Simulation summary

Lu (lutetium) (space group P63/mmc), uniaxial strain ε = -2.25% along [0001] / r²SCAN (remark: doubtful: the pseudopotential, basis or grid may have caused an error; without LO-TO splitting) / highest zone-center phonon frequency 129 cm-1
BeY2As2Te (space group P-6m2) / SevenNet-l3i5 (machine-learned potential) (remark: without LO-TO splitting) / highest zone-center phonon frequency 989 cm-1
MnFeCo2Ni4 (space group Pmm2) / MEAM (force field) (remark: without LO-TO splitting) / highest zone-center phonon frequency 305 cm-1
WZ indium arsenide, (0001) biaxial strain, ε = -0.5% / SevenNet-0 (machine-learned potential) (remark: without LO-TO splitting) / highest zone-center phonon frequency 191 cm-1; vs observed: InAs (P63mc): highest zone-centre phonon = 217.2 cm⁻¹ (nanostructure, 78 K, Raman scattering)